PBE predicts that monoclinic AgCuMn₂As₂ [Pm] (+1.5% uniaxial strain along [100], other dimensions held) has an average nearest-neighbour interatomic distance of 2.505 Å, a minimum distance from As to its nearest neighbors of 2.417 Å and a first-shell As bond distance (max.) of 2.864 Å.
PBE+U predicts that rhombohedral SrNi₂Bi₂O₈ [R3̄] has a formation energy per atom of -1.44 eV atom⁻¹.
PBEsol predicts that rhombohedral SiGe₅N₈ [R3̄m] (+4.5% shear strain between [11-20] and [1-100]) has a strain energy of 12.22 meV/atom and a shear stress σs of 8.895 GPa.
PBEsol gives SnGe2SeTe2 [P3m1] a formation energy per atom of -0.21 eV atom⁻¹.
PBEsol predicts that orthorhombic CdCoAl₄ [Pmma] has a mean density of states in a window of roughly ±0.4 eV centred on EF of 0.350 states/eV per atom.
PBE gives tetragonal Li₃Sb [P4/mmm] a mean density of states in a window of roughly ±0.2 eV centred on EF of 0.456 states/eV per atom and an average electron speed at the Fermi level of 5.584 10⁵ m/s.
LDA predicts that rhombohedral BiInSb₂Te₆ [R3m] has a lowest Γ-point phonon frequency excluding acoustic modes (imaginary reported as negative) of 23.05 cm-1.
HSE06@PBE gives orthorhombic CsYOS [Pmm2] a calculated direct gap Eg,dir of 2.395 eV.
LDA predicts that K2Na2H4SeS3 [Cm] (+6.75% shear strain between [100] and [010]) has an orientationally averaged effective hole mass (harmonic average) of 0.870 m₀.
PBEsol gives rhombohedral In₂GaAl₂As₅ [R3m] (-3% biaxial strain in the (11-20) plane) a unit cell dimension a of 4.061 Å, a lattice parameter c of 49.10 Å, a mass per unit volume of 5.041 g/cc, an average nearest-neighbour interatomic distance of 2.444 Å, a minimum distance from Ga to its nearest neighbors of 2.402 Å and a first-shell Ga bond distance (max.) of 2.496 Å.
MACE-MPA-0 (machine-learned potential) gives K2CaZrO4 [F-43m] (remark: without LO-TO splitting) a top zone-centre optical mode of 857 cm-1.
AM05 predicts that LuFeTe3 [Pm-3m] (on the lattice of LaFeTe3) has a mean density of states in a window of roughly ±0.2 eV centred on EF of 1.304 states/eV per atom, a spin polarisation of the electronic states near the Fermi level of -53.22 % and a maximum site-projected spin moment of 2.529 μB.
GFN1-xTB (tight binding) predicts that hexagonal NbW₃S₈ [P6̄m2] (+1.2% biaxial strain in the (0001) plane) has a volume per atom of 17.3 Å^3/atom.
PBE+D3(BJ) predicts that hexagonal HfS₂ [P6₃mc] has a K0 of 40 GPa. Measurements on HfS2 (P-3m1) find a bulk modulus of 31.9 GPa.
r²SCAN+rVV10 predicts that trigonal TaGe₂Sb [P3m1] has a calculated E_gap of 0.00 eV.
PET-MAD-S 1.6 (machine-learned potential) predicts that monoclinic Ta₂W₃CN₄ [Cm] has a K0 of 296 GPa.
PBEsol predicts that CuPt-type InAlP₂ has an elastic stiffness coefficient c33 of 144.1 GPa, an elastic stiffness coefficient c44 of 33.28 GPa, a Poisson's ratio (Voigt–Reuss–Hill average) of 0.285, a theoretical Vickers hardness (Hv, empirical model) of 5.733 GPa, an aggregate compressional wave velocity VP of 5.837 km s⁻¹ and a polycrystalline transverse sound velocity of 3.200 km s⁻¹.
PBE gives monoclinic NbW₃ [P2/m] a volume per atom of 16.5 Å^3/atom.
PBEsol predicts that hexagonal WP [P6̄m2] (-3% biaxial strain in the (0001) plane) has a unit cell dimension a of 3.116 Å, a lattice parameter c of 3.266 Å, a mass per unit volume of 12.99 g/cc, an average nearest-neighbour interatomic distance of 2.430 Å, a minimum distance from P to its nearest neighbors of 2.430 Å and a first-shell P bond distance (max.) of 2.430 Å. Experiment gives unstrained WP (MnP type, Pnma) a density of 12.06 g/cm³ (direct density measurement).
SevenNet-0 (machine-learned potential) gives trigonal HgCu₇S₆Te₂ [P3m1] a Hill-averaged shear modulus GH of 9.15 GPa, a Hill-averaged Young's modulus of 26.35 GPa, an elastic stiffness coefficient c11 of 79.65 GPa, an elastic stiffness coefficient c12 of 68.18 GPa, an elastic stiffness coefficient c13 of 62.08 GPa and an elastic stiffness coefficient c33 of 109.0 GPa.
PBE gives trigonal LaY [P3m1] (+2.25% shear strain between [1-100] and [11-20]) a mean density of states in a window of roughly ±0.2 eV centred on EF of 1.570 states/eV per atom, a strain energy of 0.963 meV/atom and a shear stress σs of 0.412 GPa.
PBEsol predicts that layered α-LiAlO₂ has a mass per unit volume of 3.400 g/cc, an average nearest-neighbour interatomic distance of 1.962 Å, a unit cell dimension a of 2.804 Å, a lattice parameter c of 14.19 Å and an avg. NN distance at the Al site (6 neighbors) of 1.916 Å. Experimentally, LiAlO2 (R-3m) has a density of 3.401 g/cm³ (α) and a = 2.8, c = 14.216 Å (powder, X-ray diffraction).
MACE-MPA-0+D3(BJ) (machine-learned potential) predicts that tetragonal ScInN₂ [P4/mmm] has a volume per atom of 12.0 Å^3/atom.
PBEsol gives trigonal CrHf₄NbN₆ [P3̄m1] a mean density of states in a window of roughly ±0.4 eV centred on EF of 0.324 states/eV per atom, a spin polarisation of the electronic states near the Fermi level of -8.04 % and a maximum site-projected spin moment of 1.836 μB.